{"compound": "HfV4C4P", "space_group": "#139", "method": "PBEsol", "formation energy per atom [eV per atom]": -0.21}
{"compound": "Au2HgSnS2Te2", "space_group": "#42", "method": "LDA", "mean density of states in a window of roughly ±0.2 eV centred on EF [states/eV per atom]": 0.152}
{"compound": "ordered TlBr0.8I0.2", "space_group": "#12", "method": "PBEsol", "remark": "doubtful", "hole eff. mass (directional harmonic avg.) [mₑ]": 0.343}
{"compound": "Pd2B", "space_group": "#58", "system": "-2.4% [010] uniaxial strain", "method": "r2SCAN", "lattice constant a [Å]": 4.803, "unit-cell edge length b [Å]": 5.010, "c [Å]": 3.170, "density ρ [g/cm^3]": 9.739, "⟨dNN⟩ [Å]": 2.115, "d_min(B–first shell) [Å]": 2.115, "experiment": "Pd2B (Pnnm): a = 4.692, b = 5.127, c = 3.11 Å (diffraction, on the paper's own axes); unstrained Pd2B (orthorhombic, Pnnm): density = 9.93 g/cm³ (theoretical density from lattice)"}
{"compound": "C2BiO3", "space_group": "#12", "method": "LDA", "average electron effective mass [mₑ]": 2.17}
{"compound": "VPt3", "space_group": "P63/mmc", "system": "spins ferromagnetic", "method": "HSE06", "theoretical electronic band gap [eV]": 0.00}
{"compound": "Ge2SnSiO8", "space_group": "#47", "system": "+1% [001] uniaxial strain", "method": "r2SCAN", "hole eff. mass (directional harmonic avg.) [mₑ]": 1.520, "energy relative to the unstrained structure [meV/atom]": 1.067, "tension-positive uniaxial stress [GPa]": 4.492}
{"compound": "BaCaZr2O6", "space_group": "#38", "system": "in the unit cell of BaCaTi2O6", "method": "r2SCAN", "average electron effective mass [mₑ]": 0.51}
{"compound": "CsPbBr3", "space_group": "P4/mbm", "system": "-1% uniaxial strain along [001]", "method": "PBEsol", "hole eff. mass (directional harmonic avg.) [mₑ]": 0.188, "energy relative to the unstrained structure [meV/atom]": 0.592, "tension-positive uniaxial stress [GPa]": -0.472, "experiment": "unstrained CsPbBr3 (Pnma): hole mass = 0.24 m_e (single crystal, angle-resolved photoelectron spectroscopy)"}
{"compound": "V2Sn", "space_group": "#139", "system": "+3% biaxial strain parallel to (001)", "method": "r2SCAN", "lattice strain perpendicular to the (001) planes [%]": -2.918}
{"compound": "K4CuAgSbBi", "space_group": "Cm", "system": "+1.5% uniaxial strain along [001]", "method": "PBEsol", "hole eff. mass (directional harmonic avg.) [mₑ]": 1.272, "energy relative to the unstrained structure [meV/atom]": 0.352, "tension-positive uniaxial stress [GPa]": 0.257}
{"compound": "K2NiF4-type Ca2GeO4", "space_group": "I4/mmm", "system": "+1.5% biaxial strain in the (001) plane", "method": "revTPSS", "average electron effective mass [mₑ]": 0.40}